How well do first-principles methods describe PtGe2 (Pnnm)?

Band gap
- lab: 0 eV (metallic, no gap)
- calculated, revPBE: 0.00 eV
- calculated, LAK: 0.00 eV
- calculated, DFT-LDA: 0.00 eV
- calculated, r2SCAN+D3(BJ)+SOC: 0.00 eV
- calculated, optB88-vdW: 0.00 eV
- calculated, r2SCAN meta-GGA: 0.00 eV
- calculated, vdW-DF3-opt2: 0.00 eV
- calculated, AM05: 0.00 eV
- calculated, DFT (PBE): 0.00 eV
- calculated, DFT (PBEsol): 0.00 eV
- calculated, r2SCAN+SOC: 0.00 eV
- calculated, HISS: 0.00 eV
- calculated, BLYP: 0.00 eV
- calculated, HSE06 hybrid DFT: 0.00 eV

Volume
- lab: 17.39 Å³/atom (diffraction)
- calculated, DFT (PBEsol): 17.45 Å³/atom
- calculated, DFT (PBE): 18.21 Å³/atom
- calculated, SG4: 17.27 Å³/atom
- calculated, HISS: 17.25 Å³/atom
- calculated, optB86b-vdW: 17.88 Å³/atom
- calculated, rev-vdW-DF2: 18.48 Å³/atom
- calculated, r2SCAN meta-GGA: 17.71 Å³/atom
- calculated, optPBE-vdW: 18.57 Å³/atom
- calculated, BEEF-vdW: 18.64 Å³/atom
- calculated, SevenNet-0 (machine-learned potential): 18.36 Å³/atom
- calculated, DFT-LDA: 17.07 Å³/atom
- calculated, HSE06 hybrid DFT: 17.52 Å³/atom
- calculated, MS-B86bl: 17.46 Å³/atom
- calculated, CHGNet 0.3.0 (machine-learned potential): 18.37 Å³/atom

Resistivity at 300 K
- lab: 28.2 μΩ cm
- calculated, DFT (PBEsol): 24.85 μΩ cm
- calculated, PBEsol + spin-orbit coupling: 28 μΩ cm
- calculated, r2SCAN meta-GGA: 27.76 μΩ cm
- calculated, the Boltzmann equation for a metal (on r2SCAN's electron-phonon coupling, with PBEsol's spin-orbit correction): 31.24 μΩ cm